Computed values

polar orthorhombic zirconium oxide, neutral O vacancy (3-fold site), 24-site supercell by PBEsol -> mean outward NN displacement Δr around the defect 0.019 Å, maximum host-atom displacement 0.080 Å
chalcopyrite BeGeP2, Li dopant on a Be site, 1-in-8 replacement by PBEsol -> length of lattice vector a 5.184 Å, unit cell dimension c 10.51 Å, average distance from the dopant site to its 4 nearest neighbors 2.313 Å, change in average atomic volume 1.458 %
S2 Sb2 Sn1 Te2 (#166), neutral Sn antisite on the Te site, 28-site supercell by r²SCAN -> DOS within ~0.4 eV of EF 0.354 states/eV per atom
MoAlB MAB phase (#63) by MS2 (remark: doubtful: it includes the strain energy of another functional's geometry) -> E_form -0.41 eV/atom; vs measured: formation enthalpy -132 kJ/mol (layered orthorhombic MoAlB, ceramic, 298 K, thermal analysis and calorimetry with literature data for MoB and Al)
ordered NiZnSb0.5As0.5 (#99), Si dopant on an As site, 1-in-4 replacement by r²SCAN (remark: doubtful: it includes the strain energy of another functional's geometry) -> substitutional energy -0.21 eV
Hf4 S12 Sn1 Ti1 (#2) by PET-OMAD-S+D3(BJ) (machine-learned potential) -> E_form -1.45 eV/atom
MoSTe (R3m), sheet, 2 layers by WC (remark: doubtful) -> electron affinity (EA) 3.43 eV
rock-salt magnesia, (001) face, 8.4-Å-thick slab by PBE+D3(BJ) -> ionization potential 5.25 eV; vs measured: MgO (Fm-3m): ionisation energy 6.7 eV (MIES)
H1 In1 O2 (#31), (100) face, 16.7-Å-thick slab by PBE+D3 -> electron affinity (EA) 4.90 eV
orthorhombic germanium monosulfide, sheet, 2 layers thick by LDA -> electron affinity (EA) 3.78 eV; vs measured: GeS (Pnma): electron affinity 4.11 eV (photoemission ionisation energy minus band gap)
ordered Si0.125Ge0.875 (#215) by Tersoff (force field) -> volume per atom 22.3 Å^3/atom
K2SnTe3 (Cmce), (001) surface, 13.3 Å film by PBE -> computed energy gap 1.19 eV
zinc-blende Si0.5Ge0.5, (110) face, 15.9 Å film with H-terminated surfaces by LDA -> computed energy gap 0.82 eV; vs measured: Si0.5Ge0.5 (alloy, amorphous): optical gap 1.45 eV (film, hydrogenated a-Si,Ge:H, about 50 at.% Ge, glow discharge, Tauc plot)
Ag1 Li1 S1 (#63), (100) face, 4.5-Å-thick slab by LDA -> E_surf 0.43 J/m2
W2S3Se (Cm), sheet, 3 layers by PBEsol (remark: doubtful) -> electron affinity (EA) 3.74 eV
Hf1 Ni4 W1 (#12), (100) face, 3.9-Å-thick slab by PBE -> WF 4.17 eV
O1 Pb4 S3, sheet by PBEsol (remark: doubtful: it includes the strain energy of another functional's geometry) -> ΔE_mix vs. isostructural 2D PbO and 2D PbS 104.8 meV per atom
ZnSc2N2F2 (F-43m) by PBE -> electron effective mass 0.24 m₀
BaZn2P2 (I4/mmm), (100) surface, 5.9 Å film by PBEsol -> computed energy gap 0.00 eV
ordered W0.5Mo0.5SSe (#156), Cl dopant on a Se site (next to 3 Mo), 1-in-8 replacement by PBE+D3(BJ) -> length of lattice vector a 3.204 Å, unit cell dimension c 12.39 Å, average distance from the dopant site to its 3 nearest neighbors 2.510 Å, change in average atomic volume -0.741 %
Al2 Co1 (#164), (11-20) face, 4.1-Å-thick slab by PBEsol -> magnetic moment per atom 0.32 μ_B/atom
tantalum(V) oxide (Ta2O5) (#65), (010) face, 19.5-Å-thick slab by PBE0@PBE -> computed lowest direct bandgap 4.444 eV; vs measured: bulk Ta2O5 (Amm2): band gap 4.0 eV (powder, diffuse reflectance)
Mo3 S4 Te4 V1 (#6) by rVV10 -> volume per atom 22.2 Å^3/atom
Ge2 Si2 Ta1 W1 (#38), (010) face, 7.0-Å-thick slab by PBE -> DOS within ~0.2 eV of EF 0.684 states/eV per atom
delta-GaSe (P63mc), sheet, 3 layers by PBE+D3(BJ) -> ionization potential 5.32 eV; vs measured: GaSe (P-6m2): ionisation energy 5.4 eV (ultraviolet photoemission in ultrahigh vacuum)
ordered TaAs0.5P0.5 (#44), (100) face, 10.1-Å-thick slab by PET-OMat-S (machine-learned potential) -> E_surf 2.30 J/m2
C14 HfAl2 (P63/mmc), Sc substituting for Hf, 1 in 12 by PBEsol -> DOS within ~0.4 eV of EF 0.374 states/eV per atom
ScGaN2 (R-3m), Pb substituting for Ga, 1 in 7 by PBE -> total spin moment ms of the cell 1 Bohr magnetons, maximum local spin moment 0.251 Bohr magnetons
cubic perovskite cesium lead trichloride by PBE+D3(BJ) -> volume per atom 36.4 Å^3/atom; vs measured: volume 35.22 Å³/atom (diffraction)
ζ′-Ag2Ga, Sn dopant on a Ga site (site 1 of 2), 1-in-9 replacement by RPBE -> DOS within ~0.4 eV of EF 0.315 states/eV per atom
monoclinic KO3Cl by SevenNet-l3i5 (machine-learned potential) -> volume per atom 18.7 Å^3/atom; vs measured: volume 17.05 Å³/atom (diffraction)
As2 Ba1 Cu1 Zn1 (#119) by PET-OMat-S (machine-learned potential) -> shear modulus (VRH average) 19.99 GPa, aggregate Young's modulus Y (VRH) 52.92 GPa, elastic modulus C11 94.42 GPa, elastic modulus C12 27.55 GPa, elastic modulus C13 41.66 GPa, elastic modulus C33 52.54 GPa